Within TASK, olivine-type Cd₂GeO₄ in Pnma (on the r2SCAN structure) is found to have a theoretical min. direct gap of 2.84 eV.

Within B3LYP, EuSe₂ in I4/mcm is found to have an average volume per atom of 29 Å³/atom.

Bi₁₂GeO₂₀ in I23 was studied in hybrid DFT (HSE06), where its average volume per atom equals 16 Å³/atom. Experiment gives Bi12GeO20 (I23) a volume of 15.82 Å³/atom (diffraction).

Within r²SCAN+D4, AgHf in P4/nmm is found to have a formation energy of -0.1 eV/atom.

Within HSE06+D3, pyrite-type NiS₂ in Pa3̄ (remark: D3 may have made this false) is found to have a lattice constant a of 5.658 Å. Measurements on it find a = 5.68 Å (cubic).

magnesite (MgCO3) in R-3c was studied in DFT (r2SCAN), where its formation energy equals -2.2 eV/atom. Experiment gives it a formation enthalpy of -266 kcal/mol (298 K).

Cl₄Te in C2/c was studied in r²SCAN+rVV10, where its cohesive energy per atom equals 2.35 eV/atom. As measured, it has a cohesive energy of 2.11 eV per atom (heats of formation).

Within RPBE, spinel CdCr₂S₄ in Fd3̄m is found to have a static dielectric constant of 13. As measured, it has a static permittivity of 9.79 (spinel, 300 K).

Within PBEsol+U, on the crystal relaxed again in that, with a U of 3.32 eV on Co, perovskite CoF₃K in Pm3̄m (remark: the highest of several) is found to have a long-wavelength LO phonon frequency ω_LO of 512 cm^-1.

chalcopyrite-type GeP₂Zn was studied in B3LYP, where its electronic contribution to the dielectric constant equals 9.94. When GeP2Zn (I-42d) is measured, the electronic permittivity is 10.07 (chalcopyrite).

Within revPBE+D3, CsGdCdSe3 in Cmcm is found to have a theoretical min. direct gap of 1.50 eV. Measurements on it find a band gap of 2.54 eV (single crystal, (001) face).

Within BLYP, scheelite-type MoO₄Pb is found to have an electronic contribution to the dielectric constant of 4.85.

Within revPBE+D3, CsCuS₆ in P1̄ is found to have an average volume per atom of 24 Å³/atom. As measured, it has a volume of 25.24 Å³/atom (diffraction).

Within SCAN, h-LuMnO₃ in P6₃cm is found to have a formation energy of -3.0 eV/atom.

Within RPBE, monoclinic CrS is found to have a Cr spin moment of 3.17 Bohr magnetons. In experiments on it, the ordered moment is 3.4 μB (monoclinic, for Cr, neutron diffraction).

B₂CNi₂Y in I4/mmm was studied in r²SCAN0, where its K_0 equals 201 GPa. In the lab, it shows a bulk modulus of 201.6 GPa (single crystal, 77 K, from ultrasonic single-crystal elastic constants).

Within DFT-PBEsol, spinel MnCr2S4 in Fd-3m is found to have a longitudinal sound velocity of 5.72 km/s, a S-wave velocity V_S of 2.95 km/s and a θ_Debye of 380 K.

Within DFT-PBEsol, I₅Nb in P1̄ is found to have an average volume per atom of 37 Å³/atom. Experiment gives it a volume of 37.95 Å³/atom (diffraction).

Within rev-vdW-DF2, pyrite-type NiSe₂ is found to have a lattice constant a of 5.908 Å. As measured, it has a = 5.951 Å (pyrite).

Within MS2, tetragonal BiBrO is found to have an average volume per atom of 22 Å³/atom. In experiments on it, the volume is 20.64 Å³/atom (diffraction).

Within hybrid DFT (HSE06), Cs2Sb in Pnma (on the r2SCAN+rVV10 structure) (remark: it relaxed far from the starting structure) is found to have a theoretical min. direct gap of 0.98 eV.

AlF₆LiSr in P3̄1c was studied in optB88-vdW, where its lattice constant a equals 5.100 Å and its lattice parameter c equals 10.269 Å. In the lab, it shows a = 5.084, c = 10.21 Å (LiCaAlF6 type).

B₈Ce₁₅N₂₅ in R3̄c was studied in DFT-PBE, where its theoretical band gap equals 0.0 eV.

FeNdO₃ in Pnma was studied in AM05, where its average volume per atom equals 12 Å³/atom. As measured, it has a volume of 11.82 Å³/atom (293 K, diffraction).

rock salt SbY was studied in r²SCAN+rVV10, where its rigidity modulus μ of the isotropic aggregate equals 41.3 GPa, its isotropic Young's modulus equals 102 GPa, its isotropic transverse contraction ratio equals 0.241, its elastic modulus C11 equals 160 GPa, its elastic modulus C12 equals 18.7 GPa and its elastic modulus C13 equals 18.7 GPa.

Within LAK, NNb in Fm3̄m is found to have an average volume per atom of 11 Å³/atom. In experiments on it, the volume is 10.47 Å³/atom (diffraction).

Within B3LYP, pyrochlore O₇Ti₂Y₂ is found to have an average volume per atom of 12 Å³/atom. Measurements on it find a volume of 11.70 Å³/atom (293 K, diffraction).

BaCuFS in P4/nmm was studied in r²SCANh, where its theoretical band gap equals 2.6 eV. Experiment gives it a band gap of 3.2 eV (optical measurement).

Within LC-ωPBE, Br₉Cs₃Sb₂ in P3̄m1 (on the r2SCAN+rVV10 structure) is found to have a theoretical min. direct gap of 6.43 eV. Experiment gives it an optical gap of 2.3 eV (powder).

CsHoTe₃Zn in Cmcm was studied in MS2, where its average volume per atom equals 36 Å³/atom. As measured, it has a volume of 35.31 Å³/atom (153 K, diffraction).

Within RPBE, livingstonite (HgS₈Sb₄) (remark: it relaxed far from the starting structure) is found to have a static dielectric constant of 6. Experiment gives it a static permittivity of 27 (livingstonite, in the basal plane, 295 K, at microwave frequency).

Within vdW-DF3-opt2, GdIr2 in Fd-3m is found to have a formation energy of -0.8 eV/atom. Experiment gives it a formation enthalpy of -210 kJ/mol (powder, direct synthesis calorimetry).